DFT results

crystal	symmetry	case	experiment	functional	remark	work function [eV]
Na2Au	I4/mcm	(101) surface, 8.7 Å film	-	DFT (LDA)	-	3.0
B2 PtAl	-	(110) surface, t<sub>film</sub> = 15.3 Å	-	WC	-	4.9
YTaGa<sub>6</sub>	I4mm	(100) surface, t<sub>film</sub> = 10.0 Å	-	DFT-PBE	-	3.9
2H-silver	-	(0001) surface, t<sub>film</sub> = 7.2 Å	Ag (Fm-3m): work function = 4.7 eV (photoelectric)	DFT-PBE	-	4.6
γ-TiCu	P4/nmm	(100) surface, t<sub>film</sub> = 6.2 Å	-	DFT-r2SCAN	-	3.6
TiPdSi2	Pmn21	(100) surface, 3.9 Å film	-	DFT-PBE	-	4.5
L10 NiPt	P4/mmm	(110) surface, 7.7 Å film	-	DFT-PBE	-	5.3
WAl5	P6322	(10-10) surface, 4.2 Å film	-	revPBE	-	4.1
CuScAsCl	R3m	2D sheet, thickness of 2 layers	-	DFT-HSE06	doubtful: this k-mesh is coarse for a metal	3.7
rock-salt zirconium nitride	Fm-3m	(001) surface, t<sub>film</sub> = 6.9 Å	ZrN (Fm-3m): work function = 3.9 eV	DFT (LDA)	-	2.5
cobalt(II) telluride	P6<sub>3</sub>/mmc	(10-10) surface, t<sub>film</sub> = 10.0 Å	-	DFT-PBE	-	4.4
SrBi<sub>3</sub>	-	film, in (111) orientation,, thickness ~12 Å, P replacing the outermost Bi atoms	-	PBE+D3(BJ)	-	3.7
half-Heusler ZrPdSn	-	(110) surface, t<sub>film</sub> = 11.2 Å	-	DFT-PBE	-	4.0
W<sub>2</sub>Se<sub>3</sub>S	-	As on the S site in a sheet, dopant: As, 16.7%	-	DFT-PBEsol	doubtful	5.2
titanium diantimonide	-	film, in (101) orientation,, thickness ~11 Å, Sn replacing the outermost Sb atoms	-	DFT-PBE	-	3.8
CrSeTe	P3m1	2D sheet, thickness of 3 layers	-	vdW-DF-cx	doubtful	5.2
rock-salt zirconium carbide	Fm-3m	(110) surface, t<sub>film</sub> = 11.6 Å	ZrC (Fm-3m): work function = 3.8 eV	DFT-PBEsol	-	3.5
CoCuAl2	Cmmm	(010) surface, 5.6 Å film	-	DFT-r2SCAN	-	4.5
NiCu<sub>2</sub>Al<sub>3</sub>	-	film, in (10-10) orientation,, film thickness ~7 Å, {211}-oriented with respect to the parent cubic axes	-	DFT-r2SCAN	-	4.4
Si<sub>3</sub>C<sub>2</sub>Ge	Imm2	(100) surface, t<sub>film</sub> = 4.8 Å	-	DFT-PBEsol	-	5.2
ThCr2Si2-type BaPd<sub>2</sub>As<sub>2</sub>	I4/mmm	(100) surface, t<sub>film</sub> = 6.8 Å	-	PW91	-	3.5
aluminum	-	(001) surface, t<sub>film</sub> = 8.0 Å	work function = 4.41 eV (fcc, (001) face)	DFT (LDA)	-	4.4
TaMo5	Cmmm	(010) surface, 13.5 Å film	-	PW91	-	4.2
PdAuIn<sub>4</sub>Sb<sub>4</sub>	C222	(010) surface, t<sub>film</sub> = 11.8 Å	-	DFT-PBEsol	-	4.2
TiIrSi<sub>2</sub>	Pmc2<sub>1</sub>	(010) surface, t<sub>film</sub> = 9.3 Å	-	r2SCAN+rVV10	-	4.8
Td-tungsten ditelluride	-	2D sheet, number of layers: 1	WTe2 (Pmn21): work function = 4.9 eV ((001) face, laser ARPES)	DFT-PBE	-	4.3
TiSe2	-	Sb substituting for Ti in a sheet, under +3% of biaxial strain in its plane, 14.3% Sb	-	DFT-PBEsol	-	5.5
WMoGe<sub>2</sub>Si<sub>2</sub>	P4mm	(110) surface, t<sub>film</sub> = 9.3 Å	-	DFT-PBEsol	-	4.4
Mg3Sc	Pm-3m	(111) surface, 10.3 Å film	-	revPBE	-	3.6
orthorhombic nickel germanide	Pnma	(010) surface, t<sub>film</sub> = 3.5 Å	-	RPBE	-	4.7
L12 MnNi3	Pm-3m	(111) surface, 8.1 Å film	-	DFT-PBE	-	4.8
rock-salt indium nitride	Fm-3m	(001) surface, t<sub>film</sub> = 14.0 Å	-	DFT (LDA)	-	4.6